DFT results

formula	symmetry	system	theory	result	experiment
NaMoF6	Fm-3m	(001) surface, 4.2 Å film	HSE06	computed band gap 2.37 eV	-
Ba1 Bi1 F1 Mg1	P4/nmm	-	HISS+SOC	computed smallest direct gap 1.077 eV	band gap = 0.9 eV (LaOAgS-type (1111) tetragonal, powder, diffuse reflectance)